DFT results

Formula & Space group & observed & Functional & Result \\
\hline
CuAl & Pm-3m & CuAl (C2/m): volume 14.03 Å³/atom (diffraction) & HISS & V/N 13.2 Å³/atom \\
TaRhCu2 & I4/mmm & - & DFT-r2SCAN & ρλ perpendicular to the c-axis 7.663 10⁻¹⁶ Ω m²; ρλ figure of merit for c-axis transport 34.67 10⁻¹⁶ Ω m² \\